Calculated properties

Within r2SCAN+rVV10+SOC, a neutral S-site vacancy (V_S) (site 2 of 5) in ordered Hf₀.₅Zr₀.₅S₁.₂₅Te₀.₇₅ (space group P1, triclinic) (24-atom cell, from the pure elements) (remark: doubtful: it includes the strain energy of another functional's geometry) is found to have a formation energy E_f of 4.30 eV.
ordered Mg₀.₂₅Cd₀.₇₅HfBi (space group Amm2, orthorhombic) was studied in DFT-r2SCAN (remark: doubtful: the k-mesh, or the interpolation on it, may be too coarse), where its lattice parameter a equals 6.304 Å and its b lattice parameter equals 6.330 Å.
Within DFT-r2SCAN, NbMnAs (space group P-62m) (remark: not the ground state) is found to have a net magnetization of 1.16 μB/atom.
chalcopyrite zinc germanium arsenide (space group I-42d, tetragonal) was studied in MACE-MPA-0 (machine-learned potential), where its V/N equals 23.5 Å³/atom. In the lab, ZnGeAs2 (I-42d) shows a volume of 22.40 Å³/atom (diffraction).
ordered Mg₀.₂₅Zn₀.₇₅Pd (space group P4/mmm, tetragonal) was studied in HSE12, where its C33 equals 163.3 GPa, its C44 equals 79.77 GPa and its Poisson's ratio (Voigt–Reuss–Hill average) equals 0.308.
Cu₄Ca₃Si₂(010) surface (space group C2/m, monoclinic) (6.0 Å film) was studied in DFT-r2SCAN, where its surface energy per unit area equals 1.19 J/m^2.
Within r2SCAN+SOC, Te-site As (As_Te) (next to 6 Sn) in Sn₄Ge₂S₃Te₃ (space group Pm, monoclinic) (1 in 6) is found to have a calculated E_LUMO − E_HOMO of 0.000 eV.
The (001) surface of Au6CuAl2 (space group Fmmm) (6.2 Å film) was studied in DFT-PBEsol (remark: doubtful), where its electronic DOS in a window of about ±0.2 eV centered on the Fermi energy equals 0.355 states/eV per atom.